{"compound": "ordered Sn₀.₅Ge₀.₂₅Si₀.₂₅", "space_group": "I2₁2₁2₁", "system": "tin-site antimony (Sb_Sn) (next to 2 Ge and 2 Sn), 1 in every 16 substituted", "method": "BLYP", "theoretical gap between filled and empty levels [eV]": 0.000}
{"compound": "Ba₃SiS₅", "space_group": "P4̄3m", "method": "HSE06+BSE", "reflectance at 589 nm [%]": 16.72, "refractive index at 589 nm": 2.384}
{"compound": "ordered Sn₀.₁₈₇₅Ge₀.₈₁₂₅", "space_group": "Cm", "method": "LDA", "density of states within about 0.4 eV of the Fermi level [states/eV per atom]": 0.126}
{"compound": "Mg2Ir5GaB2", "space_group": "P4/mbm", "system": "In substituting for Ga, 1 in 4", "method": "rev-vdW-DF2", "remark": "doubtful", "density of states within about 0.4 eV of the Fermi level [states/eV per atom]": 0.305}
{"compound": "Mg2Cd3Te5", "space_group": "R3m", "system": "(11-20) surface, 6.9 Å film", "method": "r2SCAN", "theoretical band gap [eV]": 2.26, "experiment": "Cd0.6Mg0.4Te (alloy, F-43m): band gap = 2.35 eV (film, 5 K)"}
{"compound": "LiHFeAsO₅", "space_group": "P1̄", "system": "oxygen-site phosphorus (P_O) (site 4 of 5), 1 in every 20 substituted", "method": "PBEsol+DMFT", "remark": "not the ground state", "largest lasting moment of a d shell in the paramagnet [μB]": 4.737, "largest instantaneous moment of a d shell [μB]": 4.762}
{"compound": "ordered Sn₀.₃Si₀.₇", "space_group": "Imm2", "system": "silicon-site bismuth (Bi_Si) (site 1 of 7), 1 in every 21 substituted", "method": "r2SCAN", "lattice constant a [Å]": 4.127, "lattice constant b [Å]": 4.131, "lattice constant c [Å]": 29.00, "mean distance from the doped site to its 4 nearest neighbours [Å]": 2.717, "change in volume per atom [%]": 2.648}
{"compound": "PdCu₆", "space_group": "R3̄m", "system": "neutral vacancy on the palladium sublattice (V_Pd), 28-atom supercell, Cu-rich conditions", "method": "LDA", "remark": "doubtful: it includes the strain energy of another functional's geometry", "formation energy [eV]": 1.66}